We ran AM05 on Si substituting for Ga (site 1 of 3) in MnGa (R-3m) (1 in 13) (remark: doubtful) and found that its net spin moment of the cell is 30.11 μB.
When a neutral Ba vacancy (next to 3 O and 3 S) in Ba3OS2 (P-3m1) (24-atom cell) is calculated with AM05 (remark: doubtful: the moment doesn't fit the electron count, so bands are partly filled on this k-mesh), the net spin moment of the cell is 1.833 μB and the largest spin moment on one atom is 0.257 μB.
We ran r²SCAN+rVV10 on a substitutional I impurity at the Br site (site 1 of 2) in Na2PbMnBr6 (R3) (substitution level 1/18) and found that its net spin moment of the cell is 15 μB and its largest spin moment on one atom is 4.599 μB.
We ran mBJ on a neutral H vacancy (site 2 of 2) in K4H3F (I4/mmm) (32-atom cell) and found that its net spin moment of the cell is 1 μB and its largest spin moment on one atom is 0.006 μB.
When Bi substituting for Se (site 3 of 7) in Cd5Zn2Se7 (R3m) (1 in 21) is calculated with LDA, the net spin moment of the cell is 0.923 μB and the largest spin moment on one atom is 0.451 μB.
When V substituting for Hf in HfO2 (P42/nmc) (1 in 16) is calculated with AK13, the net spin moment of the cell is 1 μB and the largest spin moment on one atom is 1.011 μB.
We ran r2SCAN on D019 Fe3Ga (P6_3/mmc) and found that its net spin moment of the cell is 43.04 μB and its largest spin moment on one atom is 2.494 μB. Experiment gives Fe3Ga (Fm-3m) an ordered moment of 1.7 μB (for Fe).
We ran HSE12s on a neutral Pt monovacancy in HfFe4Pt (F-43m) (cell size N_atoms = 24) (remark: doubtful) and found that its net spin moment of the cell is 45.65 μB.
When a substitutional Ti impurity at the Sc site in ScGeTaO6 (P4_2nm) (substitution level 1/4) is calculated with r2SCAN, the net spin moment of the cell is 1 μB and the largest spin moment on one atom is 0.588 μB.
We ran LDA on a substitutional Rh impurity at the Nb site in KNbO3 (Pm) (substitution level 1/6) and found that its net spin moment of the cell is 2 μB and its largest spin moment on one atom is 0.892 μB.
When a neutral Y monovacancy in Y2LuScO6 (P-6m2) (cell size N_atoms = 30) is calculated with r2SCAN, the net spin moment of the cell is 3 μB and the largest spin moment on one atom is 0.546 μB.
We ran PBEsol on a substitutional Co impurity at the B site in cubic BAs (substitution level 1/27) (remark: doubtful: the moment doesn't fit the electron count, so bands are partly filled on this k-mesh) and found that its net spin moment of the cell is 0.815 μB and its largest spin moment on one atom is 0.499 μB.